First-principles data

| Crystal | Space group | Case | experimental value | Functional | Remark | Result |
|---|---|---|---|---|---|---|
| ordered In0.6Ga0.4As0.4P0.6 | R3m | - | - | PBEsol | without LO-TO splitting | highest optical phonon frequency at Γ 351 cm⁻¹ |
| YZrB4 | P6/mmm | 2 + 2 superlattice | - | r2SCAN | - | ab-plane electron-phonon resistivity at room temperature 12.66 μΩ·cm; c-axis electron-phonon resistivity at room temperature 27.77 μΩ·cm; λep 0.329; electron MFP at room temperature 13.67 nm |
| Ge2LuRu4Si2Y | Amm2 | - | - | rev-vdW-DF2 | - | density of states within about 0.4 eV of the Fermi energy 0.513 states/eV per atom; YRu2GeSi–LuRu2GeSi mixing energy (I4mm endmembers as reference) 0.609 meV atom⁻¹ |
| NiAs-type NbS | P63/mmc | - | volume = 15.42 Å³/atom (diffraction) | mBEEF | - | V/N 15 Å³/atom |
| AuGaSeTe | Cc | - | - | TASK | - | calculated bandgap 0.2 eV |
| MgAu2SnSSe3 | Cm | - | - | r2SCAN | - | mh* (harmonic average over directions) 0.158 m_0 |
| BrCl4IRb2Se | I4mm | - | - | HSE06 | - | calculated bandgap 2.4 eV |
| As2In4NSb | Pm | - | - | r2SCAN | - | density of states within about 0.4 eV of the Fermi energy 0.098 states/eV per atom; highest phonon frequency at q = 0 for the cell used in the calculation 471.0 cm⁻¹; In4NAs3–In4NSb3 mixing energy (Pmm2 endmembers as reference) 20.93 meV atom⁻¹ |
| Ag3BiCd2O6 | C2/m | (010) biaxial strain, ε = -3% | - | HSE06 | doubtful | calculated bandgap 0.9 eV |
| F6Rb3Rh | R-3 | - | - | PBEsol | - | bulk modulus 33 GPa |
| B2GaP2Sb | P3m1 | - | - | MS0 | - | E_f 0.0 eV per atom |
| AlBaFGe | P4/nmm | - | - | r2SCAN | - | E_f -1.9 eV per atom |
| Mg2SiGeP4 | I-4 | - | - | HSE06 | - | E_f -0.4 eV per atom |
| beta-As2Te3 | - | uniaxial strain ε = -1.5% along [0001] | unstrained As2Te3 (C2/m): band gap = 1.0 eV (298 K) | HISS | - | calculated minimum direct band gap 0.526 eV |
| ordered Mg0.5Zn0.5In2O4 | R3m | - | - | HSE06 | - | calculated minimum direct band gap 2.832 eV |
| ordered Cd0.75Zn0.25Se0.75Te0.25 | Cm | at 4.5 GPa | - | PET-OMAD-S (machine-learned potential) | - | lowest zone-center optical phonon frequency (negative if imaginary) 12.97 cm⁻¹ |